DFT results

rhombohedral Pt2Co3Si10 (platinum cobalt silicide) (R-3m, rhombohedral); PET-OMat-S (machine-learned potential); elastic stiffness constant C44: 35.25 GPa
cubic BaPtBi intermetallic (P213, cubic); PBE; bulk modulus B: 44 GPa
2H-AlAuO2 (P63/mmc, hexagonal), (0001) plane strained biaxially by -1%; PBEsol; ΔE vs. the undeformed cell: 3.014 meV atom⁻¹; mean in-plane normal stress in the tension-positive convention: -3.946 GPa; harmonic mean of the directional hole effective masses: 1.508 mₑ
In3GaTeSe3 (Cm), -1% uniaxial strain along [001]; PBE+D3(BJ); calculated smallest direct gap: 0.373 eV
monoclinic Mn2VSi2P10 (C2/c, monoclinic); PBE; largest local spin magnetic moment μ_spin: 0.890 Bohr magnetons
orthorhombic GeSi2O6 (C222, orthorhombic), -1.5% strain applied along the [001] axis; PBEsol; V/N: 14.6 Å³ per atom
trigonal PtW3S2Se6 (P3m1, trigonal); GFN1-xTB (tight binding); lowest zone-center optical phonon frequency (negative if imaginary): -38.44 cm⁻¹
tetragonal NiLa2SiO6 (P4/mmm, tetragonal); PBEsol (remark: not the ground state); cell length a: 3.736 Å; unit-cell edge length c: 7.707 Å; density: 7.108 g/cc; mean nearest-neighbor separation: 1.969 Å; minimum first-shell distance around Ni: 1.868 Å; maximum first-shell Ni–neighbour separation r_max: 1.868 Å
trigonal TiNiAl2 intermetallic (P3m1, trigonal); PBE; V/N: 14.7 Å³ per atom
trigonal ScCu2GaO4 (scandium copper gallium oxide) (P-3m1, trigonal); MACE-MPA-0 (machine-learned potential); lowest zone-center optical phonon frequency (negative if imaginary): 51.15 cm⁻¹
hexagonal WSSe (P-6m2, hexagonal), P-6m2-type order, 35% pairs of dissimilar atoms; GFN1-xTB (tight binding); calculated smallest direct gap: 0.288 eV; vs experiment: WSSe (alloy, P63/mmc): optical gap = 1.77 eV (1 layer, micro-photoluminescence peak)
rhombohedral AgCu2Sn intermetallic (R-3m, rhombohedral); r2SCAN; cell length a: 4.475 Å; unit-cell edge length c: 21.88 Å; density: 9.286 g/cc; mean nearest-neighbor separation: 2.669 Å; minimum first-shell distance around Sn: 2.647 Å; maximum first-shell Sn–neighbour separation r_max: 3.288 Å
orthorhombic ThOs2B2 (thorium osmium boride) (Fddd, orthorhombic), (010) plane strained biaxially by +1%; PBEsol; calculated band gap: 0.00 eV
BaTeSe (Fmmm), -1% biaxial strain in the (010) plane; PET-OMat-S (machine-learned potential); V/N: 35.9 Å³ per atom
hexagonal YCs2AsSe (P-6m2, hexagonal), +2.4% strain applied along the [11-20] axis; PET-OMat-S (machine-learned potential) (remark: doubtful: it relaxed to a cell whose proportions differ from the given one's by over 8%); lowest zone-center optical phonon frequency (negative if imaginary): -55.07 cm⁻¹
BiSbGa2Te6, atomically thin sheet, biaxial strain ε∥ = +1.5%; PBE (remark: doubtful); electron affinity: 4.60 eV
tetragonal AlInN2 (aluminum indium nitride) (P4/mmm, tetragonal), pressure: 3 GPa; SevenNet-l3i5 (machine-learned potential); V/N: 11.0 Å³ per atom
Hf2ZrS6 (hafnium zirconium sulfide), atomically thin sheet; rev-vdW-DF2; electron affinity: 5.37 eV
CdSn5S6 (Pm), -1.5% biaxial strain in the (010) plane; r²SCAN+rVV10; harmonic mean of the directional hole effective masses: 0.278 mₑ; ΔE vs. the undeformed cell: 2.123 meV atom⁻¹; mean in-plane normal stress in the tension-positive convention: -0.996 GPa
tetragonal Co2Tc2O7 (cobalt technetium oxide) (I41/amd, tetragonal); PBE+U; cell length a: 7.046 Å; unit-cell edge length c: 10.02 Å
In3GaSe3S (P3m1), at 2 GPa; PET-OMat-S+D3(BJ) (machine-learned potential) (remark: without LO-TO splitting); ω_max(Γ): 284 cm⁻¹
monoclinic In2GaAlN4 (indium gallium aluminum nitride) (Pm, monoclinic); LDA (remark: doubtful: it includes the strain energy of another functional's geometry); formation energy from the elements: -0.65 eV per atom
HfPtS4 (P2/m), -3.6% biaxial strain in the (100) plane; PBE+D3(BJ); V/N: 18.9 Å³ per atom
Ba2LaTaO6 (Pmm2); LDA (remark: doubtful: it includes the strain energy of another functional's geometry); formation energy from the elements: -3.26 eV per atom
HfWO5 (I4mm); SevenNet-0 (machine-learned potential); V/N: 19.7 Å³ per atom
tetragonal titanium orthosilicate (P-421m, tetragonal); WC (remark: doubtful: it includes the strain energy of another functional's geometry); formation energy from the elements: -2.83 eV per atom
cubic NaAu2 intermetallic (Fd-3m, cubic); PBEsol; DOS near EF (about ±0.2 eV): 0.227 states/eV per atom
Zn3Ag5 (Pm); SevenNet-0 (machine-learned potential); V/N: 16.9 Å³ per atom
rhombohedral CSi3 (R3m, rhombohedral), (0001) plane strained biaxially by -1.2%; PBEsol; calculated band gap: 0.00 eV
rhombohedral KInS2 (potassium indium sulfide) (R-3m, rhombohedral); PBEsol; cell length a: 3.877 Å; unit-cell edge length c: 21.69 Å; density: 3.847 g/cc; mean nearest-neighbor separation: 2.772 Å; minimum first-shell distance around S: 2.652 Å; maximum first-shell S–neighbour separation r_max: 2.652 Å; vs experiment: a = 3.875, c = 21.794 Å (α-NaFeO2 type, 298 K)
trigonal GeSi5 (P31m, trigonal); r2SCAN; V/N: 20.5 Å³ per atom
cubic BaZrO3 (Pm-3m); PET-MAD-S 1.6+D3(BJ) (machine-learned potential); V/N: 14.7 Å³ per atom; vs experiment: volume = 14.73 Å³/atom (diffraction)